- CdCa<sub>2</sub>SrO<sub>4</sub> (space group Cmmm, no. 65): r2SCAN+rVV10 volume 14.2 Å3/atom
- Cs8Hg7TcH8F48 (space group Cm): r2SCAN volume 16.5 Å3/atom
- telluronevskite (Bi3TeSe2) (space group P-3m1): HSE06 volume 32.7 Å3/atom
- CuBa<sub>4</sub> (space group R-3m, no. 166): optB86b-vdW volume 49.1 Å3/atom
- Hg<sub>2</sub>CuBSe<sub>4</sub> (space group I-4, no. 82): r2SCAN+rVV10 volume 22.1 Å3/atom
- Nb3S5 (space group P1): r2SCAN+rVV10 volume 18.1 Å3/atom
- ErNi2Ge2 (space group I4/mmm, #139): r2SCAN volume 15.6 Å3/atom
- defect chalcopyrite Al<sub>2</sub>CdTe<sub>4</sub>: r2SCAN+rVV10 volume 32.3 Å3/atom
- Al<sub>31</sub>AgO<sub>48</sub> (space group R3, no. 146): r2SCAN volume 8.6 Å3/atom
- Zr3BeO (space group Cmcm): r2SCAN volume 15.9 Å3/atom
- AuScGe (space group P6<sub>3</sub>mc, no. 186): r2SCAN volume 18.7 Å3/atom; vs expt.: volume = 18.34 Å³/atom (diffraction)
- Cu<sub>5</sub>Ca (space group P6/mmm, no. 191), no spin: r2SCAN volume 14.7 Å3/atom
- Pr3Au5In (space group Amm2): r2SCAN volume 23.8 Å3/atom
- Rh<sub>3</sub>Mn (space group Pm-3m, no. 221): r2SCAN+rVV10 volume 13.6 Å3/atom
- Nb2N3 (space group Pnma): r2SCAN volume 10.0 Å3/atom
- Al<sub>2</sub>GaN<sub>3</sub> (space group Cm, no. 8): HSE06+D3 volume 10.5 Å3/atom
- Hf<sub>3</sub>Mg<sub>5</sub> (space group P-6m2, no. 187): r2SCAN volume 22.4 Å3/atom
- Ga8SbAs7 (space group F-43m): r2SCAN volume 23.5 Å3/atom
- DyS (space group Fm-3m): r2SCAN volume 20.8 Å3/atom
- Ni<sub>4</sub>Ca<sub>3</sub>B<sub>4</sub>N<sub>3</sub> (space group I4/mmm, no. 139): r2SCAN volume 11.1 Å3/atom
- In<sub>6</sub>YLa (space group P4/mmm, no. 123): r2SCAN volume 25.8 Å3/atom
- Ba<sub>2</sub>Na<sub>2</sub>Te<sub>2</sub>O<sub>9</sub> (space group P6<sub>3</sub>/mmc, no. 194): r2SCAN volume 14.8 Å3/atom
- SnHgRb<sub>2</sub>Te<sub>4</sub> (space group I-42m, no. 121): HSE06+D3 volume 33.6 Å3/atom; vs expt.: volume = 35.31 Å³/atom (100 K, diffraction)
- PbGe3Te4 (space group Pm-3m): r2SCAN+rVV10 volume 28.5 Å3/atom